Compound & Space group & System & experiment & Theory & Result \\
\hline
h-BN & P63/mmc & +2.4% biaxial strain in the (0001) plane & unstrained BN (hexagonal, P63/mmc): density 2.2 g/cm³; unstrained BN (hexagonal, graphite-like, P63/mmc): a = 2.504, c = 6.674 Å & rev-vdW-DF2 & lattice parameter a 2.570 angstrom; length of lattice vector c 6.573 angstrom; mass density 2.192 g/cm^3; average nearest-neighbor distance ⟨d$_{NN}$⟩ 1.484 angstrom; minimum first-shell distance around B 1.484 angstrom; d$_{max}$ from B to its first coordination shell 1.484 angstrom \\
Ag4V2O7 & P-3m1 & - & - & PBE+U & lattice parameter a 5.851 angstrom; length of lattice vector c 7.687 angstrom \\
MgSnN2 & R3m & +3% biaxial strain in the (11-20) plane & - & PBEsol & lattice parameter a 3.468 angstrom; length of lattice vector c 17.32 angstrom; mass density 4.838 g/cm^3; average nearest-neighbor distance ⟨d$_{NN}$⟩ 2.063 angstrom; minimum first-shell distance around Mg 2.082 angstrom; d$_{max}$ from Mg to its first coordination shell 2.224 angstrom \\
AgCdCrF6 & P-31c & - & - & PBE+U & lattice parameter a 5.705 angstrom; length of lattice vector c 9.278 angstrom \\
Cu2GaAlO4 & P-3m1 & +1% uniaxial strain along [0001] & - & PBEsol & lattice parameter a 2.904 angstrom; length of lattice vector c 11.48 angstrom; mass density 5.701 g/cm^3; average nearest-neighbor distance ⟨d$_{NN}$⟩ 1.887 angstrom; minimum first-shell distance around O 1.863 angstrom; d$_{max}$ from O to its first coordination shell 1.978 angstrom \\
orthorhombic Ag$_3$Cd & Pnnm & biaxial ε$_∥$ = +1%, (100) plane & - & PBEsol & lattice parameter a 4.932 angstrom; lattice parameter b 9.560 angstrom; length of lattice vector c 2.972 angstrom; mass density 10.33 g/cm^3; average nearest-neighbor distance ⟨d$_{NN}$⟩ 2.879 angstrom; minimum first-shell distance around Ag 2.879 angstrom \\
monoclinic GeMg$_2$O$_6$Sn & Cm & biaxial ε$_∥$ = -1%, (100) plane & - & PBEsol & lattice parameter a 12.91 angstrom; lattice parameter b 3.117 angstrom; length of lattice vector c 5.935 angstrom; mass density 4.763 g/cm^3; average nearest-neighbor distance ⟨d$_{NN}$⟩ 1.867 angstrom; minimum first-shell distance around Ge 1.714 angstrom \\
ReZrSe$_4$ & No. 187 & - & - & PBE+D3(BJ) & lattice parameter a 3.501 angstrom; length of lattice vector c 12.35 angstrom; mass density 7.515 g/cm^3; average nearest-neighbor distance ⟨d$_{NN}$⟩ 2.601 angstrom; minimum first-shell distance around Se 2.539 angstrom; d$_{max}$ from Se to its first coordination shell 2.663 angstrom \\
LuCu6Al6 & Immm & +1.6% biaxial strain in the (001) plane & - & PBE & lattice parameter a 5.158 angstrom; lattice parameter b 8.712 angstrom; length of lattice vector c 8.636 angstrom; mass density 6.146 g/cm^3; average nearest-neighbor distance ⟨d$_{NN}$⟩ 2.604 angstrom; minimum first-shell distance around Cu 2.520 angstrom \\
rutile platinum(IV) oxide & P4$_2$/mnm & - & a = 4.485, c = 3.13 Å (powder); PtO2 (P-3m1): density 10.2 g/cm³ & PBEsol & lattice parameter a 4.520 angstrom; length of lattice vector c 3.201 angstrom; mass density 11.53 g/cm^3; average nearest-neighbor distance ⟨d$_{NN}$⟩ 1.979 angstrom \\
orthorhombic HfO$_8$SiSn$_2$ & Cmm2 & uniaxial [010] strain of -0.75% & - & PBEsol & lattice parameter a 6.551 angstrom; lattice parameter b 6.521 angstrom; length of lattice vector c 6.186 angstrom; mass density 7.189 g/cm^3; average nearest-neighbor distance ⟨d$_{NN}$⟩ 1.907 angstrom; minimum first-shell distance around Si 1.812 angstrom \\
SnSi3C2Ge2 & Cmm2 & - & - & r²SCAN & lattice parameter a 6.337 angstrom; lattice parameter b 7.723 angstrom; length of lattice vector c 5.320 angstrom; mass density 4.748 g/cm^3; average nearest-neighbor distance ⟨d$_{NN}$⟩ 2.081 angstrom; minimum first-shell distance around Si 1.900 angstrom \\
monoclinic CdMgO$_4$Zn$_2$ & Pm & - & - & r²SCAN & lattice parameter a 5.349 angstrom; lattice parameter b 3.315 angstrom; length of lattice vector c 5.821 angstrom; mass density 5.332 g/cm^3; average nearest-neighbor distance ⟨d$_{NN}$⟩ 1.993 angstrom; angle between the a and c axes of the conventional cell 90.24 degrees \\
trigonal Ge$_2$Sc$_2$Te$_5$ & P$\bar{3}$m1 & uniaxial [1$\bar{1}$00] strain of -1.5% & - & rev-vdW-DF2 & lattice parameter a 4.125 angstrom; length of lattice vector c 17.13 angstrom; mass density 5.692 g/cm^3; average nearest-neighbor distance ⟨d$_{NN}$⟩ 2.903 angstrom; minimum first-shell distance around Te 2.833 angstrom; d$_{max}$ from Te to its first coordination shell 3.064 angstrom \\
cubic manganese hexafluorozirconate & - & - & a = 8.177 Å (300 K, powder X-ray diffraction), density 3.177 g/cm³ (cubic, ordered ReO3 type, X-ray density) & PBEsol & lattice parameter a 8.211 angstrom; mass density 3.121 g/cm^3; average nearest-neighbor distance ⟨d$_{NN}$⟩ 2.022 angstrom \\
orthorhombic Nb$_2$P$_3$Ta & Fdd2 & - & - & PBEsol & lattice parameter a 4.690 angstrom; lattice parameter b 14.07 angstrom; length of lattice vector c 11.28 angstrom; mass density 8.203 g/cm^3; average nearest-neighbor distance ⟨d$_{NN}$⟩ 2.515 angstrom; minimum first-shell distance around P 2.514 angstrom \\
hexagonal Ge$_2$Ni$_3$Sr & P6$_3$/mmc & - & - & PBE & lattice parameter a 4.056 angstrom; length of lattice vector c 14.22 angstrom \\
monoclinic Pt$_3$S$_6$Se$_2$Ta & P2/m & biaxial ε$_∥$ = -1%, (100) plane & - & PBE+D3(BJ) & lattice parameter a 5.294 angstrom; lattice parameter b 3.527 angstrom; length of lattice vector c 12.08 angstrom; mass density 8.221 g/cm^3; average nearest-neighbor distance ⟨d$_{NN}$⟩ 2.425 angstrom; minimum first-shell distance around Pt 2.374 angstrom \\
rhombohedral AgCuNi$_4$Sn$_2$ & R$\bar{3}$m & uniaxial [0001] strain of +0.75% & - & PBEsol & lattice parameter a 4.223 angstrom; length of lattice vector c 21.01 angstrom; mass density 9.884 g/cm^3; average nearest-neighbor distance ⟨d$_{NN}$⟩ 2.544 angstrom; minimum first-shell distance around Sn 2.551 angstrom; d$_{max}$ from Sn to its first coordination shell 3.005 angstrom \\
rhombohedral antimony(III) telluride & R$\bar{3}$m & - & a = 4.25, c = 30.4 Å (tetradymite type, hexagonal axes), density 6.57 g/cm³ & PBE+D3(BJ) & lattice parameter a 4.264 angstrom; length of lattice vector c 29.74 angstrom; mass density 6.662 g/cm^3; average nearest-neighbor distance ⟨d$_{NN}$⟩ 3.029 angstrom \\
rhombohedral B$_6$Cr$_3$Y$_4$ & R$\bar{3}$m & - & - & PBE & lattice parameter a 5.401 angstrom; length of lattice vector c 21.43 angstrom \\
hexagonal AgCo & P$\bar{6}$m2 & uniaxial [1$\bar{1}$00] strain of -3.6% & - & PBEsol & lattice parameter a 2.613 angstrom; length of lattice vector c 4.487 angstrom; mass density 10.14 g/cm^3; average nearest-neighbor distance ⟨d$_{NN}$⟩ 2.613 angstrom; minimum first-shell distance around Ag 2.613 angstrom; d$_{max}$ from Ag to its first coordination shell 2.738 angstrom \\
HfNbSn2S8 & Cm & +0.5% biaxial strain in the (100) plane & - & PBE+D3(BJ) & lattice parameter a 23.54 angstrom; lattice parameter b 3.590 angstrom; length of lattice vector c 6.442 angstrom; mass density 4.845 g/cm^3; average nearest-neighbor distance ⟨d$_{NN}$⟩ 2.512 angstrom; minimum first-shell distance around Hf 2.531 angstrom \\
HfSiO4 & P-3m1 & at 1 GPa & HfSiO4 (zircon type (hafnon), I41/amd) at ambient pressure: density 6.95 g/cm³ (synthetic) & PBE & lattice parameter a 5.526 angstrom; length of lattice vector c 10.18 angstrom; mass density 3.339 g/cm^3; average nearest-neighbor distance ⟨d$_{NN}$⟩ 1.744 angstrom; minimum first-shell distance around Si 1.622 angstrom; d$_{max}$ from Si to its first coordination shell 1.666 angstrom \\
Ca3SnI8 & P3m1 & - & - & rev-vdW-DF2 & lattice parameter a 4.469 angstrom; length of lattice vector c 27.95 angstrom; mass density 4.309 g/cm^3; average nearest-neighbor distance ⟨d$_{NN}$⟩ 3.149 angstrom; minimum first-shell distance around I 3.132 angstrom; d$_{max}$ from I to its first coordination shell 3.199 angstrom \\
tetragonal CaO$_4$SrTi & I4mm & biaxial ε$_∥$ = -3%, (001) plane & - & PBE & lattice parameter a 3.771 angstrom; length of lattice vector c 12.60 angstrom; mass density 4.441 g/cm^3; average nearest-neighbor distance ⟨d$_{NN}$⟩ 2.074 angstrom; minimum first-shell distance around Sr 2.419 angstrom; d$_{max}$ from Sr to its first coordination shell 2.679 angstrom \\
monoclinic Se$_4$TiZr & P2/m & - & - & r2SCAN+D3(BJ) & lattice parameter a 6.082 angstrom; lattice parameter b 3.671 angstrom; length of lattice vector c 6.360 angstrom; mass density 5.320 g/cm^3; average nearest-neighbor distance ⟨d$_{NN}$⟩ 2.590 angstrom; angle between the a and c axes of the conventional cell 90.05 degrees \\
NaLiSb2F12 & R-3m & - & - & PBE & lattice parameter a 5.752 angstrom; length of lattice vector c 28.97 angstrom; mass density 3.010 g/cm^3; average nearest-neighbor distance ⟨d$_{NN}$⟩ 1.951 angstrom \\
BeCd3S2Se2 & P3m1 & +1% biaxial strain in the (11-20) plane & - & PBEsol & lattice parameter a 4.047 angstrom; length of lattice vector c 13.59 angstrom; mass density 4.951 g/cm^3; average nearest-neighbor distance ⟨d$_{NN}$⟩ 2.412 angstrom; minimum first-shell distance around S 2.080 angstrom; d$_{max}$ from S to its first coordination shell 2.521 angstrom \\
rhombohedral AlAuI$_4$ & R$\bar{3}$m & P = 0.5 GPa & - & PBE+D3(BJ) & lattice parameter a 4.074 angstrom; length of lattice vector c 38.12 angstrom; mass density 6.652 g/cm^3; average nearest-neighbor distance ⟨d$_{NN}$⟩ 2.893 angstrom; minimum first-shell distance around Al 2.877 angstrom; d$_{max}$ from Al to its first coordination shell 2.877 angstrom \\
tetragonal CaO$_3$Os & I4/mcm & uniaxial [110] strain of +2.25% & - & PBE & lattice parameter a 5.659 angstrom; length of lattice vector c 7.611 angstrom; mass density 7.588 g/cm^3; average nearest-neighbor distance ⟨d$_{NN}$⟩ 2.069 angstrom; minimum first-shell distance around Ca 2.378 angstrom; d$_{max}$ from Ca to its first coordination shell 2.378 angstrom \\
hexagonal Mo$_3$S$_8$Ta & P$\bar{6}$m2 & - & - & r2SCAN+D3(BJ) & lattice parameter a 3.209 angstrom; length of lattice vector c 24.58 angstrom; mass density 5.495 g/cm^3; average nearest-neighbor distance ⟨d$_{NN}$⟩ 2.417 angstrom; minimum first-shell distance around Ta 2.440 angstrom; d$_{max}$ from Ta to its first coordination shell 2.440 angstrom \\